First-principles data

monoclinic WAl₄ (Cm) was studied in AM05, where its volume per atom equals 16 Å³/atom. Within PBE0, tetragonal Ba₂TbNbO₆ (I4/m) is found to have a volume per atom of 15 Å³/atom. In experiments on Ba2TbNbO6 (I4/m), the volume is 15.19 Å³/atom (diffraction). NiNb2O6 (Pbcn) (on the r2SCAN+U structure) was studied in mTASK, where its calculated E_g equals 2.8 eV. In experiments on NiNb2O6 (Pbcn), the band gap is 2.2 eV (columbite-type orthorhombic). Within GGA-PBEsol, PdSe (P42/mbc) is found to have a unit-cell edge length a of 11.574 Å and a c-axis lattice parameter of 7.004 Å. Experiment gives it a = 11.565, c = 6.998 Å (153 K, diffraction). monoclinic Na₂CdSnS₄ (C2) was studied in rev-vdW-DF2, where its formation energy per atom equals -0.8 eV atom⁻¹. orthorhombic LaPt (Cmcm) was studied in GGA-PBEsol, where its volume per atom equals 24 Å³/atom. Cu2Sb (P4/nmm) was studied in HSEsol, where its volume per atom equals 16 Å³/atom. Measurements on Cu2Sb (P4/nmm) find a volume of 16.28 Å³/atom (diffraction). Within revPBE+D3, cubic rubidium borohydride (F4̄3m) is found to have a calculated minimum direct band gap of 6.43 eV. Within PET-OMat (a learned potential that was trained on PBE), at its own relaxed structure and not DFT's, D022 TaPd₃ is found to have a volume per atom of 16 Å³/atom. Measurements on it find a volume of 15.01 Å³/atom (diffraction). alpha-bismuth telluride was studied in optB88-vdW, Reuss's bound, as under hydrostatic pressure, where its bulk modulus B_0 equals 26 GPa. When Bi2Te3 (R-3m) is measured, the bulk modulus is 28.1 GPa (powder, equation-of-state fit below 3.2 GPa). monoclinic Ag₂MoI₄O₁₄ (C2/c) (single point on the r2SCAN geometry) was studied in mBJ, where its calculated E_g equals 1.8 eV. Within optB88-vdW, orthorhombic CsBi₃Se₅ (Pnma) is found to have a volume per atom of 33 Å³/atom. When it is measured, the volume is 32.86 Å³/atom (293 K, diffraction). BaTi4O9 (Pmmn) was studied in B3LYP, where its calculated E_g equals 4.7 eV. As measured, it has a band gap of 3.7 eV. orthorhombic manganese orthosilicate (Pnma) was studied in vdW-DF3-opt2, where its longitudinal acoustic velocity (v_L) equals 6.59 km/s, its transverse sound velocity v_t equals 3.24 km/s and its T_D equals 477 K. Experiment gives Mn2SiO4 (Pnma) a longitudinal speed of sound of 6.99 km/s (300 K, isotropic average, from elastic constants), a transverse speed of sound of 3.636 km/s (olivine, single crystal, 298 K, Hill average of single-crystal constants, resonance) and a Debye temperature of 535 K (300 K, from elastic constants). Within optB86b-vdW, CaCu5-type lanthanum pentanickel (P6/mmm) is found to have a Ni spin moment of 0.35 μ_B. Within DD-RSH-CAM, orthorhombic CsErZnSe₃ (Cmcm) (geometry from r2SCAN plus rVV10 nonlocal correlation) (remark: 4f levels left out) is found to have a calculated E_g of 3.6 eV. In experiments on it, the optical gap is 2.56 eV (for the face normal to the 10.9 Å axis, at an unstated temperature, by optical absorption, on a single crystal). Within vdW-DF3-opt2, orthorhombic CuSe₃Br (Pmna) is found to have a calculated minimum direct band gap of 0.83 eV. Within revPBE+D3, sodium chloride is found to have a formation energy per atom of -2.0 eV atom⁻¹. In the lab, it shows a formation enthalpy of -411.2 kJ/mol (298 K, Kubaschewski thermochemical tables). geikielite (magnesium titanate) was studied in GGA-PBEsol (remark: the highest of several in any direction), where its ω_LO(q → 0) equals 794 1/cm. Within r2SCAN0, orthorhombic CsSmGeSe₄ (P2₁2₁2₁) (geometry from r2SCAN plus rVV10 nonlocal correlation) (remark: 4f levels left out) is found to have a calculated E_g of 3.5 eV. As measured, it has a band gap of 2.2 eV (orthorhombic). chalcopyrite CdGeAs2 (I-42d) (on the r2SCAN+rVV10 structure) was studied in G₀W₀@HSE06, where its calculated minimum direct band gap equals 0.62 eV. In the lab, it shows a band gap of 0.53 eV (chalcopyrite, 298 K). PbF2 (Fm-3m) was studied in revPBE+D3, where its optical permittivity ε_opt equals 3.25. Measurements on it find an electronic permittivity of 2.9 (fluorite, approximate value). tetragonal Na₂Ti₂As₂O (I4/mmm) was studied in B3LYP, where its volume per atom equals 18 Å³/atom. CaFeSi2O6 (C2/c) was studied in HSE06+D3, where its elastic stiffness coefficient c33 equals 267 GPa, its elastic stiffness coefficient c44 equals 68.8 GPa and its elastic stiffness coefficient c66 equals 38.1 GPa.